compound & space group & case & theory & remark & result & expt. \\
\hline
In3 Sn1 & I4/mmm & - & revPBE & - & volume 29.1 Å³ per atom & - \\
Ga2 Se1 Te1 & R3m & ultrathin sheet, 2 layers thick & PBE+D3(BJ) & doubtful & E_vac − E_VBM 4.79 eV & - \\
Ge1 Si1 & Iba2 & Ge-site Al, 1/16 substitution & GFN1-xTB (tight binding) & - & electronic density of states near the Fermi level (within about 0.4 eV) 0.218 states/eV per atom & - \\
Al2 As1 In3 Sb4 & Imm2 & - & PBEsol & - & volume 30.9 Å³ per atom & - \\
S3 Se1 Sn2 & P3m1 & S-site As (site 3 of 3), 1/12 substitution & PBE+D3(BJ) & - & substitutional energy 1.80 eV & - \\
Cd4Te3S & P-43m & - & RPBE & - & bulk modulus B0 32 GPa & - \\
Ge1 Hg1 Se2 & Pmn21 & (1 0 0) surface, 3.9 Å thin film & HSE06 & - & CBM depth below vacuum 5.21 eV & - \\
Bi2 Sb2 Se1 Te5 & - & neutral Se on the Bi site (next to 1 Se and 5 Te) in a sheet, 20-atom supercell, referenced to the pure elements & SevenNet-l3i5 (machine-learned potential) & - & E_form 0.91 eV & - \\
AlB2N3 & Imm2 & - & PBE & - & formation energy from the elements -1.00 eV per atom & - \\
Li2 O6 Sb1 Ta1 & R-3 & (11-20) surface, 10.4 Å thin film & PBE & - & CBM depth below vacuum 4.79 eV & - \\
Al1 B1 N2 & Pmc21 & (0 1 0) surface, 15.0 Å thin film & LDA & - & E_vac − E_VBM 5.44 eV & - \\
3R-molybdenum(IV) telluride & R3m & ultrathin sheet, 3 layers thick & HSE06@PBE & doubtful & CBM depth below vacuum 3.60 eV & MoTe2 (P63/mmc): electron affinity = 4.14 eV (film, 5.6 nm, UPS valence edge combined with the Tauc gap) \\
TaNbAs2O10 & Pmc21 & - & SevenNet-0+D3(BJ) (machine-learned potential) & - & volume 16.2 Å³ per atom & - \\
Cu2 Mg1 & Fd-3m & Cu-site Li, 1/16 substitution & PET-OMat-S (machine-learned potential) & - & substitutional energy 0.11 eV & - \\
Pt3 Se4 Te2 & P3m1 & ultrathin sheet, layer number N = 1 & PBE+D3(BJ) & - & formation energy from the elements -0.30 eV per atom & - \\
titanium(III) nitride (TiN) & - & - & revPBE & - & electronic density of states near the Fermi level (within about 0.4 eV) 0.395 states/eV per atom & - \\